Q: What does GGA-PBEsol give for ordered Ru<sub>2</sub>Si<sub>0.5</sub>Ge<sub>0.5</sub> (Pmn2<sub>1</sub>)?
A: The bulk modulus is 273 GPa.

Task: estimate the MACE-MPA-0 (machine-learned potential) result for Y<sub>2</sub>SnGeO<sub>7</sub> (Cm).
Answer: shear modulus (Hill average) 34.73 GPa, Young's modulus (Hill average) 92.95 GPa, Poisson's ratio (Hill average) 0.338, longitudinal speed of sound in a polycrystal 5.481 km/s, transverse speed of sound in a polycrystal 2.710 km/s and elastic Debye temperature 364.4 K

Q: What does r2SCAN+rVV10 give for Sr<sub>4</sub>Hf<sub>3</sub>TiO<sub>11</sub> (Pm)?
A: The density of states within about 0.4 eV of the Fermi level is 0.152 states/eV per atom.

Task: estimate the GGA-PBEsol result for La6GdSe8 (#225) ((001)-plane biaxial strain: -2.4%).
Answer: volume 27.5 Å³ per atom

Q: What does rVV10 give for xenon (Xe) (P6<sub>3</sub>/mmc)?
A: The median energy of the optical transitions is 9.497 eV and the energy relative to the bcc structure is -10.73 meV/atom.

Task: estimate the Tersoff (force field) result for diamond cubic silicon.
Answer: energy relative to the P43212 structure -416.1 meV/atom

Q: What does GGA-PBEsol give for Sc2Ru4GaIn (P4/mmm)?
A: The density of states within about 0.2 eV of the Fermi level is 1.158 states/eV per atom.

Q: What does r²SCAN give for Mg2HgZn2Te5 (I-4m2)?
A: The volume is 31.9 Å³ per atom.

Q: What does HSE06+D3 give for C10H12N2O8S2 (P-1) (+2% biaxial strain in the (001) plane)?
A: The volume is 10.5 Å³ per atom.
Measurements on unstrained C10H12N2O8S2 (P-1) find a volume of 10.53 Å³/atom (diffraction).

Q: What does N12-SX give for Ru2GeSi (P21)?
A: The calculated smallest direct gap is 0.876 eV.
In the lab, RuSi0.5Ge0.5 (alloy, P213) shows a band gap of 0.2 eV (electrical transport).

Task: estimate the HSE06 result for InScGe<sub>2</sub>O<sub>7</sub> (C2) (using the YScGe<sub>2</sub>O<sub>7</sub> cell parameters).
Answer: calculated smallest direct gap 4.489 eV and hole mass (harmonic mean over directions) 1.394 m_e

Task: estimate the PET-OMAD-S (machine-learned potential) result for Ag9Cu (P4/m).
Answer: lowest optical phonon at the zone centre (negative if imaginary) 83.88 cm⁻¹